MnP-type NiGe; DFT-PBEsol; volume 13 Å³ per atom [experiment: volume 13.40 Å³/atom (diffraction)]
rocksalt InP (#225); CHGNet 0.3.0 (machine-learned potential); volume 21 Å³ per atom [experiment: InP (F-43m): volume 25.41 Å³/atom (diffraction)]
Mg2Si (#225), -1.5% (110) biaxial strain; DFT-PBEsol; volume 21 Å³ per atom [experiment: unstrained Mg2Si (Fm-3m): volume 21.22 Å³/atom (diffraction)]
PtTiZr (#129); PET-OMat-S (machine-learned potential); volume 18 Å³ per atom